SrPbTi2O6 (I4mm); PBEsol0; calculated energy band gap 3.98 eV; vs measured: Pb0.5Sr0.5TiO3 (alloy): optical gap = 3.55 eV (film)
wurtzite AlSb (P63mc), -2.25% uniaxial strain along [0001], other dimensions held; RPBE+D3; ΔE vs. the undeformed cell 5.859 meV atom⁻¹; σ (uniaxial, tension positive) -2.696 GPa
triclinic Se3 Si1 Tl2 (P-1); DFT (PBEsol); average volume per atom 28.1 A^3/atom
trigonal Na2 O3 Se1 (P321), +0.75% equibiaxial strain in (0001); DFT (PBEsol); average volume per atom 14.4 A^3/atom; vs measured: unstrained Na2 O3 Se1 (P21/c): volume = 14.03 Å³/atom (293 K, diffraction)